{"formula": "C3H9ClGe", "sg": "P21/m", "case": "at 4 GPa", "xc": "optB88-vdW", "computed minimum direct band gap [eV]": 5.626}
{"formula": "Pb₃STeSe", "sg": "No. 12", "case": "+2.4% (100) biaxial strain, out-of-plane dimension fixed", "xc": "PBEsol", "remark": "doubtful", "direction-averaged hole mass m_h (harmonic mean) [m₀]": 0.133}
{"formula": "NpAl₂", "sg": "No. 227", "experiment": "saturation moment per atom 0.4033 μB (bulk magnetization)", "xc": "r²SCAN", "net magnetic moment μ [μB/atom]": 1.5}
{"formula": "Sr₃Cd₂O₅", "sg": "No. 71", "xc": "PBEsol", "N(E) within ~0.2 eV of E_F [states/eV per atom]": 0.097}
{"formula": "BaPdO₃", "sg": "No. 186", "case": "in the unit cell of CaPdO₃", "xc": "TASK", "remark": "doubtful", "direction-averaged hole mass m_h (harmonic mean) [m₀]": 3.343}
{"formula": "ScTa3", "sg": "Fm-3m", "xc": "HSE06", "ΔE_f [eV per atom]": 0.2}
{"formula": "AlTi₂NbN₄", "sg": "No. 160", "xc": "SevenNet-0 (machine-learned potential)", "minimum optical phonon frequency ω_min at the Γ point (imaginary modes negative) [cm⁻¹]": 113.6}
{"formula": "MgNi₂Al", "sg": "No. 194", "xc": "r²SCAN", "volume per atom [Å³/atom]": 14}
{"formula": "A15 Ti₃Ir", "case": "+2% uniaxial strain parallel to [001]", "experiment": "unstrained Ti3Ir (A15, Pm-3n): band gap 0 eV (a metal, no gap)", "xc": "HSEsol", "computed band gap [eV]": 0.0}
{"formula": "NiAs-type molybdenum mononitride", "case": "under 1.5 GPa", "experiment": "MoN (P63mc) at ambient pressure: volume 10.01 Å³/atom (diffraction)", "xc": "MS0", "volume per atom [Å³/atom]": 10}
{"formula": "Ge2CdBr6", "sg": "P-31m", "xc": "mBEEF", "direction-averaged hole mass m_h (harmonic mean) [m₀]": 1.370}
{"formula": "ZrMoNi₂Ge₄", "sg": "No. 99", "xc": "r²SCAN", "ΔE_f [eV per atom]": -0.4}
{"formula": "Ti₂CoPtSi₂", "sg": "No. 160", "xc": "r²SCAN", "volume per atom [Å³/atom]": 16}
{"formula": "B19 VPt", "sg": "No. 51", "experiment": "VPt (P4/mmm): volume 14.08 Å³/atom (diffraction)", "xc": "PET-OMAD-S (machine-learned potential)", "volume per atom [Å³/atom]": 14}
{"formula": "cubic barium disilicide", "experiment": "BaSi2 (Pnma): formation enthalpy -140 kJ/mol (powder, Knudsen effusion vapour pressures)", "xc": "SG4", "ΔE_f [eV per atom]": -0.5}
{"formula": "TaGe₂ (tantalum digermanide)", "sg": "No. 62", "experiment": "TaGe2 (P6222): volume 15.79 Å³/atom (diffraction)", "xc": "HSE12", "volume per atom [Å³/atom]": 17}